TiSiO4 in Cmmm by DFT (PBEsol) → volume per atom 9.1 Å3/atom
4H-zinc monoselenide by Stillinger-Weber (force field) → volume per atom 22.8 Å3/atom [observed: ZnSe (F-43m): volume = 22.55 Å³/atom (diffraction)]
Pt2Ni2GeSi3 in Pm by DFT (PBEsol) → volume per atom 13.6 Å3/atom
NbNi₃ in Pmmn by PW91 → volume per atom 12.4 Å3/atom [observed: volume = 12.44 Å³/atom (diffraction)]